DFT results

rhombohedral NaSiB<sub>3</sub> in R-3m by r2SCAN+rVV10 -> bulk modulus B<sub>0</sub> 114 GPa
tetragonal LiCa<sub>7</sub>Y<sub>2</sub>BiS<sub>4</sub>F<sub>16</sub> in I4mm by HSE -> calculated minimum direct energy gap 1.11 eV
CaMnO3 in Pnma by r2SCAN+U -> calculated minimum direct energy gap 1.61 eV [lab value: optical gap = 1.55 eV (at room temperature, from the onset of optical conductivity)]
tetragonal Ga<sub>2</sub>GeSe in I-42d, wavelength: 940, thickness: 800, diameter: 10, bias: 2.8, gap: HSE06, bands: hse06 by HSE06, with r2SCAN's spin-orbit correction -> calculated bandgap of the photodiode absorber 1.19 eV
CsCl-type VMn, spin-unpolarized by r²SCAN -> calculated electronic band gap 0.00 eV
Ag3Zn5Al3 in P3m1 by time-dependent r2SCAN -> main EELS peak energy (TDDFT) 15.4 eV
orthorhombic ScTaO<sub>4</sub> (scandium tantalate) in Cmmm by r²SCAN -> crystallographic density D<sub>x</sub> 6.76 g/cc, atomization energy per atom 7.32 eV atom⁻¹
Zr2V2C3 in C2/m by r²SCAN -> ΔE<sub>f</sub> -0.81 eV atom⁻¹
orthorhombic LuMo<sub>2</sub>O<sub>6</sub> in Pna2<sub>1</sub> by r2SCAN+U -> volume 11.8 Å3/atom
Li2SrCa2Ge2Te4Se2 in R-3m by r2SCAN+rVV10 -> lowest optical phonon frequency at Γ 30 cm⁻¹, wavenumber of the highest vibrational mode at the Brillouin zone center with TO–LO splitting 346 cm⁻¹, mean infrared-active phonon frequency 53 cm⁻¹
rhombohedral Sc<sub>2</sub>PtB<sub>3</sub>C<sub>3</sub>Bi in R3 by r²SCAN -> crystallographic density D<sub>x</sub> 6.59 g/cc, atomization energy per atom 6.22 eV atom⁻¹
triclinic Sr<sub>2</sub>B<sub>6</sub>O<sub>11</sub> in P-1 by r2SCAN, of the electrons alone, at long wavelengths -> linear birefringence 0.161, refractive index 1.566
monoclinic Y<sub>3</sub>BO in C2/m by GGA-PBEsol -> shear modulus 44 GPa, Young's modulus E 111 GPa
trigonal Ge<sub>2</sub>Te<sub>3</sub> in P-3m1 by optB86b-vdW -> volume 27.4 Å3/atom
tetragonal AgO (silver(I,III) oxide) in P4<sub>2</sub>/mmc by r²SCAN -> volume 14.5 Å3/atom [lab value: AgO (C2/c): volume = 13.33 Å³/atom (diffraction)]
monoclinic Pr<sub>2</sub>Sc<sub>3</sub>S<sub>6</sub> in C2/m by r2SCAN+rVV10 (remark: 4f moments left out) -> magnetization M 0.00 μB/atom
orthorhombic Hg<sub>2</sub>SnSe<sub>4</sub> in P2<sub>1</sub>2<sub>1</sub>2<sub>1</sub> by r2SCAN+rVV10 -> ΔE<sub>f</sub> -0.29 eV atom⁻¹
BCT-zinc oxide by DD-RSH-CAM with spin-orbit coupling -> calculated electronic band gap 4.04 eV [lab value: ZnO (P63mc): band gap = 3.44 eV (0 K)]
tetragonal CuMg<sub>3</sub>O<sub>4</sub> in I4/mmm by r2SCAN+U+rVV10 -> volume 9.3 Å3/atom
tetragonal FeCo<sub>5</sub>Ga<sub>4</sub> in P4/mmm by r²SCAN -> spectral bandwidth of optical hyperbolicity 0.00 eV, CIE 1976 a,b chroma 2, L* value 77, redness (a*) -2, b* 1, minimum ħω_p over polarizations 2.29 eV
NaBa2WO4N in P4mm by r²SCAN -> magnetization M 0.00 μB/atom
triclinic Li<sub>5</sub>Ti<sub>4</sub>Nb<sub>5</sub>SiO<sub>25</sub> in P1 by r²SCAN (remark: without LO-TO splitting) -> highest-frequency Γ mode without LO–TO splitting 1026 cm⁻¹
trigonal LiAlGeSi<sub>6</sub>As<sub>2</sub> in P3m1 by HSE -> calculated minimum direct energy gap 0.24 eV
orthorhombic LiMg<sub>2</sub>TaN<sub>3</sub>F in Amm2 by r²SCAN -> calculated electronic band gap 0.81 eV